Computed values

## TiNb in R-3m
PW91 results
remark: doubtful: it includes the strain energy of another functional's geometry
energy relative to the Cmmm order: 10.56 meV/atom

## ZnSiO3 in C2/m, +1% uniaxial strain along [010]
r2SCAN results
lowest optical phonon at the zone centre (negative if imaginary): 107.6 cm⁻¹

## Hf₃NbO₈ in Amm2, orthorhombic
SevenNet-l3i5 (machine-learned potential) results
bulk modulus: 167 GPa

## As₂BiCd₃N in P6̄m2, hexagonal, under 1.5 GPa
LDA results
density of states within about 0.2 eV of the Fermi level: 0.245 states/eV per atom

## orthorhombic Ca₂Si, ε_[010] = -3%, uniaxial
WC results
volume: 27 Å³/atom

## Cl₄La₃O₄Y in I4mm, tetragonal
MACE-MPA-0 (machine-learned potential) results
lowest optical phonon at the zone centre (negative if imaginary): 48.83 cm⁻¹

## AlC₂Ta₃ MAX phase, biaxial ε_∥ = +1%, (0001) plane
PBE results
strain normal to the (0001) plane: -0.709 %

## hcp Ru in P6₃/mmc, hexagonal, biaxial ε_∥ = +3%, (101̄0) plane
PBE results
volume: 14 Å³/atom
lab value: unstrained Ru (P63/mmc): volume = 13.57 Å³/atom (diffraction)

## AlO₆ScY₂ in P6̄m2, hexagonal, biaxial ε_∥ = +0.5%, (0001) plane
r2SCAN results
energy relative to the unstrained cell: 0.524 meV/atom
mean in-plane stress, positive in tension: 1.306 GPa

## O₄VW in Cmmm, orthorhombic, ferromagnetic (001) planes stacked antiferromagnetically
vdW-DF2 results
density of states within about 0.4 eV of the Fermi level: 0.585 states/eV per atom
largest spin moment on one atom: 1.651 μB
energy relative to the ferromagnetic start: 28.83 meV per V atom

## BaO₈SrW₂ in I4̄, tetragonal, (001)-plane biaxial strain: +2.25%, cell clamped out of plane
LAK results
theoretical smallest direct gap: 4.947 eV

## 2H-CSi, starting from the wurtzite structure
PBEsol results
volume: 10 Å³/atom
lab value: volume = 10.34 Å³/atom (diffraction)